First-principles data

| formula | symmetry | case | method | result | measured |
|---|---|---|---|---|---|
| ordered In0.6Al0.4P | Cm, #8 | neutral aluminum vacancy (VAl) (site 1 of 2), pure-element reservoirs, 30-atom supercell | DFT (PBE) | formation enthalpy 4.74 eV | - |
| ferroelectric lithium niobate | R3c, #161 | magnesium at the lithium position (MgLi), 1 out of 8 | SevenNet-0 (machine-learned potential) | ΔE_sub -1.28 eV | - |
| ordered Hf0.5Zr0.5SiO4 | I-4m2, #119 | bismuth at the silicon position (BiSi) (site 2 of 2), 1 out of 6 | HSE06@PBE | calculated width of the largest electronic gap close to EF 3.176 eV; calculated gap between the highest occupied and lowest unoccupied levels 1.653 eV; net magnetic moment of the simulation cell (spin only) 1 Bohr magnetons; maximum site-projected spin moment 0.187 Bohr magnetons | - |
| demicheleite-(Cl) (BiSCl) | Pnma | - | PBE+D3(BJ) | lattice parameter a 7.780 Å; unit-cell edge length b 3.988 Å; cell length c 9.750 Å; density ρ 6.071 g/cm³; average nearest-neighbor distance 2.731 Å; average distance between S and its 3 nearest neighbours 2.689 Å | a = 7.75, b = 3.994, c = 9.976 Å (powder X-ray diffraction, on the paper's own axes), density 6.04 g/cm³ (298 K, X-ray) |
| CSi5 | C2/m | - | DFT-LDA | electronic density of states near the Fermi level (within about 0.4 eV) 0.156 states/eV per atom | - |
| ordered In0.75Ga0.25N(11-20) slab | R3m, #160 | 8.6 Å slab | hybrid DFT (HSE06) | EA 4.43 eV | - |
| GeSi2N4 | P21/m, #11 | neutral antisite silicon on the germanium sublattice (SiGe), 28-atom simulation cell | GFN1-xTB (tight binding) | calculated width of the largest electronic gap close to EF 3.748 eV; calculated gap between the highest occupied and lowest unoccupied levels 3.748 eV | - |
| MgZnO2 | P3m1 | (11-20) surface, 4.9 Å film | DFT (r2SCAN) | average nearest-neighbor distance 1.903 Å; slab thickness between the outermost nuclei 3.263 Å; shortest interatomic contact 1.864 Å | - |